DFT results

Sr2TiSnO6 (P4/mmm), at 2 GPa; PBEsol; atomic volume: 12.5 Å³ per atom
C16 Zr2Ni, +1% biaxial strain in the (001) plane; PBE; lattice parameter a: 6.565 Å; c: 5.183 Å; density ρ: 7.172 g/cm³; mean NN distance: 2.716 Å; shortest Zr–neighbor distance in the first coordination shell: 2.779 Å; longest Zr–neighbour distance in the first coordination sphere: 3.477 Å [expt.: unstrained Zr2Ni (I4/mcm): density = 7.234 g/cm³ (single crystal, 293 K); unstrained Zr2Ni (I4/mcm): a = 6.509, c = 5.259 Å (303 K, powder XRD)]
CoC2N2S2, freestanding sheet, +3% biaxial strain in its plane; HSE06; magnetic moment: 0.14 μ_B/atom
Sc3TiN4 (Pm-3m), +3% uniaxial strain along [111]; PBEsol (remark: doubtful); average DOS within approximately ±0.2 eV of the Fermi level: 0.164 states/eV per atom
LuNbO4 (P-4m2); optB86b-vdW (remark: doubtful); conduction-band effective mass: 0.59 mₑ
L12 TaCo3; SCAN; average DOS within approximately ±0.2 eV of the Fermi level: 0.630 states/eV per atom; avg. Fermi velocity vF: 3.229 10⁵ m/s
Ga2AlN3 (P3m1); PBEsol; reciprocal of the direction-averaged inverse hole effective mass: 0.459 mₑ; Voigt–Reuss–Hill shear modulus: 110.2 GPa; aggregate Young's modulus Y (VRH): 277.6 GPa; elastic stiffness c11: 375.8 GPa; elastic stiffness c12: 118.5 GPa
tetragonal PbTiO3 (P4mm), -0.75% uniaxial strain along [001]; PBE; lowest optical phonon frequency at Γ (imaginary shown as negative): 95.42 cm^-1; average high-frequency dielectric constant: 6.188; static refractive index n(0) averaged over directions: 2.488 [expt.: unstrained PbTiO3 (P4mm): electronic permittivity = 6.25, refractive index = 2.6977 (at 589 nm)]